First-principles data

Crystal & Symmetry & Case & Theory & Volume per atom [Å³/atom] & experimental value \\
\hline
GaZrF$_{7}$ & Cmme, orthorhombic & - & r²SCAN & 12 & - \\
MoO(SeO$_{3}$)$_{2}$ & P1, triclinic & - & r²SCAN+rVV10 & 14 & - \\
cubic perovskite AgZnF$_{3}$ & - & - & HSE & 13 & volume = 11.77 Å³/atom (diffraction) \\
Tl$_{2}$IBr & Fm-3m, cubic & - & HSE06+D3 & 33 & - \\
SrNbO$_{3}$F & Cmc2$_{1}$, orthorhombic & - & r²SCAN & 14 & - \\
AcGaO$_{3}$ & R3m, rhombohedral & - & r²SCAN+rVV10 & 15 & - \\
tetragonal BiOI & P4/nmm & - & r²SCAN+D4 & 25 & volume = 24.16 Å³/atom (diffraction) \\
ZnPd(CN)$_{4}$ & P4$_{2}$/mcm, tetragonal & - & r²SCAN & 19 & - \\
TaI2ClF6 & P21212 & - & rev-vdW-DF2 & 25 & - \\
Ba$_{2}$ZnO$_{2}$Br$_{2}$ & C2/m, monoclinic & - & r²SCAN+rVV10 & 24 & - \\
CrSiTe$_{3}$ & R-3, rhombohedral & - & r²SCAN+rVV10 & 28 & - \\
Li$_{2}$PdSiO$_{4}$ & P4/nmm, tetragonal & - & r²SCAN & 12 & - \\
LiCa2CuSb4 & P-4m2 & - & r²SCAN+rVV10 & 24 & - \\
ScTiIr$_{5}$P$_{2}$ & P4/mmm, tetragonal & - & GGA-PBEsol & 14 & - \\
TlSbS$_{2}$ & R3, rhombohedral & - & r²SCAN & 28 & TlSbS2 (P-1): volume = 26.66 Å³/atom (diffraction) \\
Ta$_{3}$CAs$_{2}$ & P6$_{3}$/mmc, hexagonal & - & GGA-PBEsol & 15 & - \\
Li$_{2}$MgIn$_{2}$ & R-3m, rhombohedral & - & r²SCAN & 20 & - \\
Ba$_{3}$TiNb$_{2}$O$_{10}$ & Cmcm, orthorhombic & - & r²SCAN & 14 & - \\
Ba2Sc2O5 & Pbam & - & r²SCAN & 16 & - \\
KNaSb$_{2}$S$_{4}$ & C2, monoclinic & - & r²SCAN & 27 & - \\
Th$_{2}$AsN$_{2}$ & P-3m1, trigonal & - & r²SCAN+rVV10 & 21 & - \\
Li7SrIn & Amm2 & - & r²SCAN & 24 & - \\
Th$_{2}$Al & I4/mcm, tetragonal & - & r²SCAN & 28 & - \\
NaLiTmTl$_{5}$ & P4/mmm, tetragonal & - & r²SCAN & 26 & - \\
NaPdTe & F-43m, cubic & - & r²SCAN & 22 & - \\
Y$_{2}$HfN$_{3}$ & Immm, orthorhombic & - & r²SCAN & 13 & - \\
AgGe$_{2}$P$_{3}$ & Imm2, orthorhombic & - & HSE06+D3 & 20 & - \\
Ca2(CN2)F2 & P21/m & - & PBE0 & 14 & - \\
Cs$_{2}$NaGaI$_{6}$ & Fm-3m, cubic & - & r²SCAN+rVV10 & 40 & - \\
BiKF4 & R-3m & - & r²SCAN & 17 & - \\
Sr2CoSbO6 & Fm-3m & no spin & r²SCAN+U & 12 & - \\
Pd$_{4}$ZnAl$_{3}$ & R-3m, rhombohedral & - & GGA-PBEsol & 14 & - \\